Co3NiSi8 [Cmmm, no. 65], under an applied pressure of 4 GPa / PW91 / calculated electronic band gap 0.0 eV
ordered AlAs0.5Sb0.5 [C222, no. 21], under uniaxial strain of -4.5% in the [100] direction, other dimensions fixed / HSE06@PBE / calculated electronic band gap 1.5 eV
ScSb3Se4Te2 [R3m], +1% uniaxial strain along [0001] / PBE+D3(BJ) / calculated electronic band gap 0.2 eV
C2Ge2Si3Ta [P3m1, no. 156] / r²SCAN / calculated electronic band gap 0.0 eV
ordered Hf0.5Ti0.5Se2 [Pc, no. 7] / LDA / calculated electronic band gap 0.2 eV
C5Ta2Ti2V [R-3m, no. 166], +1.5% isotropic strain within the (0001) plane / GGA-PBEsol / calculated electronic band gap 0.0 eV
MgO3Zn2 [Cm, no. 8] / LAK / calculated electronic band gap 2.1 eV; vs experiment: MgO3Zn2 (alloy, P63mc): band gap = 3.99 eV (film, optical transmission)
ordered W0.25Mo0.75S2 [Pmm2, no. 25], +1% isotropic strain within the (010) plane / HSE06@PBE / calculated electronic band gap 1.3 eV
ScTlS2 [P63/mmc], +2.4% biaxial strain in the (10-10) plane / GW (G₀W₀@PBEsol) / calculated electronic band gap 1.5 eV; vs experiment: unstrained ScTlS2 (P63/mmc): band gap = 1.51 eV (optical)
HgZn5S4Se2 [Cm], +1% biaxial strain in the (001) plane / r²SCAN / calculated electronic band gap 1.4 eV
Pb3SeTe2 [P-3m1, no. 164] / optB88-vdW / calculated electronic band gap 0.8 eV
MgSSeZn [Pmm2, no. 25], uniaxial [001] strain of +2% / r²SCANh / calculated electronic band gap 3.1 eV
Ga3AlN4 [P3m1], +2.4% biaxial strain in the (10-10) plane, other dimensions held / HSE06@PBE / calculated electronic band gap 3.2 eV; vs experiment: Al0.25Ga0.75N (alloy): optical gap = 4.2 eV (film, nanostructure, 10 K, approximate absorption edge, waveguide layer in GaN quantum dot heterostructure, photoluminescence excitation)
perovskite KZnF3 [Pm-3m], +2% uniaxial strain along [001] / HSE06@PBE / calculated electronic band gap 6.2 eV
vanadium(IV) oxide(R), +2.4% isotropic strain within the (001) plane / revTPSS / calculated electronic band gap 0.0 eV; vs experiment: unstrained VO2 (phase not stated): band gap = 0.6 eV (approximate value)
GaIn3SSe3 [P3m1, no. 156], -1% isotropic strain within the (0001) plane / LDA / calculated electronic band gap 0.4 eV